Benchmark for Dy2O2Se (P-3m1)

Lattice constant c: calculated: PBEsol 6.751 Å | expt.: 6.786 Å (single crystal, 100 K, single-crystal X-ray diffraction)
Lattice constant a: calculated: PBEsol 3.793 Å | expt.: 3.832 Å (single crystal, 100 K, single-crystal X-ray diffraction)